Simulation summary

Compound; Symmetry; System; Functional; Volume [Å³/atom]; measured
orthorhombic Ba2SrTi3O9; Cmmm; under uniaxial strain of -2.4% in the [100] direction; SevenNet-l3i5 (machine-learned potential); 13; -
tetragonal LuTaO4; P-4m2; -; SevenNet-l3i5 (machine-learned potential); 11; LuTaO4 (P2/c): volume 11.92 Å³/atom (diffraction)
hexagonal PrRu3B2; P6/mmm; under biaxial strain of -2% in the (0001) plane; GGA-PBEsol; 12; unstrained PrRu3B2 (P6/mmm): volume 13.38 Å³/atom (diffraction)
orthorhombic MgCu3O4; Amm2; -; MACE-MPA-0 (machine-learned potential); 12; -
cubic Sn; Ia-3; -; GFN1-xTB (tight binding); 30; Sn (I41/amd): volume 27.05 Å³/atom (diffraction)
orthorhombic ZrTa2Si2Ge; Cmmm; at 15 gigapascals; MACE-MPA-0 (machine-learned potential); 16; -
tetragonal AgGaS2; P-4m2; -; r²SCAN; 21; AgGaS2 (I-42d): volume 21.15 Å³/atom (diffraction)
rhombohedral Li2TaNbO6; R-3; -; CHGNet 0.3.0 (machine-learned potential); 11; -